r²SCAN gives MnAuCd (No. 107) a density of 11.28 g/cm³, a cohesive energy of 2.75 eV/atom and a states at Fermi level of 0.214 per eV per atom.
r²SCAN+U gives the (0001) CaMnTeO₆ surface (No. 149) (remark: perhaps lowered by a distortion) a surface energy of 1.92 J/m2.
r²SCAN predicts that SrAl2O4 (P21) has a formation energy of -3.32 eV/atom. When it is measured, the formation enthalpy is -3.4654 eV/atom (298 K).
r²SCAN gives CuAg5 (P4/nmm) a shear modulus of 29 GPa and a Young's modulus of 79 GPa.
r²SCAN predicts that the (112̄0) BeTe surface (No. 186) has a surface energy of 0.42 J/m2.
r²SCAN gives Ti10ON10 (P4/mmm) a magnetic moment of 0.00 μB/atom.
r²SCAN gives Ti₄WC₄N (No. 166) a volume of 10.0 Å³/atom.
HSE06 predicts that AlHf7Ge15O44(AsO4) (P1) has a calculated band gap of 5.34 eV.
r²SCAN gives Ti₂AuN MAX phase a bulk modulus of 191 GPa.
r²SCAN gives Cu₃TaTe₄ (No. 215) a bulk modulus of 34 GPa.
r²SCAN+U gives CrVO₄ (No. 74) a volume of 10.1 Å³/atom. Experimentally, CrVO4 (Cmcm) has a volume of 11.38 Å³/atom (diffraction).
r²SCAN+rVV10 predicts that PoO(TeO3) (P212121) has a bulk modulus of 54 GPa.
r²SCAN+rVV10 predicts that Ba₂ScZrSn₂ (No. 115) has a shear modulus of 20 GPa and a Young's modulus of 50 GPa.
r²SCAN predicts that Mn₂Ga₂S₅ (No. 164) has a magnetic moment of 0.00 μB/atom.
r²SCAN+U+rVV10 gives Cu(NO3)2 (Pmc21) a shear modulus of 8 GPa and a Young's modulus of 21 GPa.
r²SCAN gives BiAlO₄ (No. 113) a magnetic moment of 0.00 μB/atom.
r²SCAN gives Sr₈Bi₃SbO₁₈ (No. 2) a bulk modulus of 109 GPa.
r²SCAN predicts that the (601) MgZr₄O₉ surface (No. 12) (remark: may be polar) has a surface energy of 1.38 J/m2.
HSE06 gives Ag2BeGeO4 (I-4) a volume of 11.9 Å³/atom.
r²SCAN+rVV10 predicts that Th₄Ge₃Bi (No. 139) has a bulk modulus of 90 GPa.
r²SCAN predicts that Ba₇Ru₈O₃₂ (No. 1) has a bulk modulus of 37 GPa.
r²SCAN predicts that Ag2MgGeO4 (I-4) has a magnetic moment of 0.00 μB/atom.
HSE06 predicts that Rb₂Sb₄O₁₁ (No. 12) has a calculated least direct gap of 3.91 eV.
r²SCAN predicts that Zn₃Al₅Re₄O₁₁N₅ (No. 160) has a shear modulus of 112 GPa and a Young's modulus of 289 GPa.
r²SCAN gives V₆CN (No. 2) a density of 6.03 g/cm³, a cohesive energy of 5.64 eV/atom and a states at Fermi level of 0.497 per eV per atom.
r²SCAN gives La4Sc4PSe10Br (P1) a shear modulus of 30 GPa and a Young's modulus of 78 GPa.
r²SCAN predicts that KBa₆Sr₈Gd(O₂)₁₆ (No. 1) (remark: the magnetic order is undecided) has a largest atomic moment of 6.86 μB, a magnetisation of 0.11 T and a lead of parallel spins over the best other order of 0.0 meV per magnetic atom.
r²SCAN+D4 gives AgTa₂F₁₂ (No. 2) (remark: the magnetic order is undecided) a largest atomic moment of 0.62 μB, a magnetisation of 0.05 T and a lead of parallel spins over the best other order of 0.0 meV per magnetic atom.
r²SCAN+U gives Cr₂TiO₅ (No. 63) an energy of a vacancy of O in a face of 5.14 eV.
HSE06 predicts that Ba2MgTe3 (Pnma) has a calculated band gap of 2.27 eV.
r²SCAN+D4 predicts that Lu2Hf3S9 (C2/m) has a density of 5.96 g/cm³ and an energy above competing phases of 19 meV/atom.
r²SCAN predicts that CdIn₃GeN₅ (No. 4) has a volume of 14.6 Å³/atom.